orthorhombic magnesium germanium nitride
functional: DFT-r2SCAN
volume: 11.8 Å3/atom

HT-clinoenstatite magnesium metasilicate
functional: r2SCAN+rVV10
volume: 10.7 Å3/atom
experiment: MgSiO3 (Pbca): volume 10.42 Å³/atom (diffraction)

BaMnSe3 in C2/c
functional: r2SCAN+rVV10
volume: 25.1 Å3/atom

NdPtAl3 in I4mm
functional: r2SCAN+rVV10
volume: 19.6 Å3/atom